Task: estimate the r2SCAN+rVV10 result for K2PtCl6-type Rb₂TeCl₆.
Answer: calculated energy band gap 2.65 eV
In experiments on Rb2TeCl6 (Fm-3m), the optical gap is 2.38 eV (300 K, diffuse reflectance).

Task: estimate the PBEsol+DMFT at 600 K, paramagnetic result for rhombohedral VCl₃ (space group R-3) (double counting: following, kelvin: 600).
Answer: paramagnetic DFT+DMFT gap 0.5 eV and largest long-time local moment (z component, paramagnetic DMFT) 2.0 μB
In experiments on VCl3 (R-3), the band gap is 2.08 eV (film, 1 layer, 4.3 K, scanning tunnelling spectroscopy).

Task: estimate the HSE06 hybrid DFT result for B1 PbTe.
Answer: calculated energy band gap 1.20 eV
Measurements on it find a band gap of 0.29 eV (powder, diffuse reflectance).

Q: What does HSE06 hybrid DFT give for tetragonal CaHF (space group P4/nmm)?
A: The calculated energy band gap is 3.81 eV.

Q: What does r2SCAN+U give for tetragonal Ba₂YFe₃O₈ (space group P4/mmm)?
A: The mean atomic volume is 13.0 Å^3/atom.

Task: estimate the r2SCAN meta-GGA result for rhombohedral Be₄OF₆ (space group R3).
Answer: ε_elec from r2SCAN 2.05

Task: estimate the r2SCAN meta-GGA result for LiSiB (space group F-43m).
Answer: total magnetic moment per atom 0.00 Bohr magnetons per atom

Task: estimate the PBE, unrelaxed result for orthorhombic Ni₂PtO₄ (space group Cmmm).
Answer: avg. AM spin splitting (DFT-PBE) 0.054 eV, largest altermagnetic band splitting calculated with PBE 0.42 eV and highest magnetic moment on any atomic site at the PBE level 1.44 μB

Task: estimate the r2SCAN meta-GGA result for Mn3Fe2Si3 (space group P63/mcm).
Answer: max. atomic moment 3.21 μB, net magnetization 1.54 T, magnitude of the spin polarization at the Fermi level 21 % and energy advantage of parallel spin alignment over the best alternative arrangement 18 meV per magnetic atom

Q: What does DFT (PBE) give for tetragonal TlGaF₄ (space group I4/mcm)?
A: The mean atomic volume is 15.8 Å^3/atom.

Q: What does DFT (PBE) give for CsCl-type TiFe?
A: The G-modulus is 99 GPa and the Young's modulus is 253 GPa.

Task: estimate the r2SCAN meta-GGA result for orthorhombic VNiSb₂ (space group Pmma).
Answer: max. atomic moment 2.08 μB, net magnetization 0.00 T, magnitude of the spin polarization at the Fermi level 0.0 % and energy advantage of parallel spin alignment over the best alternative arrangement -275 meV per magnetic atom